## SrAs₂O₆ [No. 162]
r²SCAN results
bulk modulus: 126 GPa

## lithium iridium fluoride LiIrF₅ [No. 15]
HSE results
calculated least direct gap: 2.31 eV

## rock-salt NaF [Fm-3m]
HSE results
calculated least direct gap: 8.64 eV
experiment: band gap 11.5 eV

## MnAsO₃ [No. 62]
r²SCAN+U results
formation energy: -1.7 eV per atom